DFT results

| compound | symmetry | system | theory | remark | result | measured |
|---|---|---|---|---|---|---|
| ordered Ge0.5Si0.5O2(001) surface | #14 | 7.1 Å thick film | vdW-DF-cx | doubtful: it includes the strain energy of another functional's geometry | specific surface energy 2.00 J/m² | - |
| GaLi2Rh(110) surface | #216 | 8.4 Å thick film | DFT-PBE | - | work function 3.60 eV | - |
| GeNi4Si2SnTi4 | #6 | - | DFT-PBEsol | - | density 6.745 g/cm3; mean nearest-neighbour distance 2.408 angstrom; lattice constant a 6.285 angstrom; b-axis lattice constant 3.723 angstrom; c lattice constant 7.090 angstrom; cell angle beta (conventional cell) 90.58 deg | - |
| AuPdSn8 | #21 | - | DFT-PBE | - | formation energy -0.15 eV/atom | - |
| Cd2HgSeTe2 | #156 | - | PET-OMat-S+D3(BJ) (machine-learned potential) | - | volume 32.9 Å³/atom | - |
| Sn3Ge4Si3 | Cm | - | DFT-PBE | - | computed band gap 0.00 eV | - |
| pyrite-type SiP2 | Pa-3 | Sb substituting for Si, 1 in 8 | DFT (r2SCAN) | - | density of states within about 0.4 eV of the Fermi energy 0.114 states/eV per atom | - |
| Td-Te2W | - | nanosheet, layer number N = 1 | PBE+D3(BJ) | - | work function 4.36 eV | Te2W (Pmn21): work function 4.9 eV ((001) face, laser ARPES) |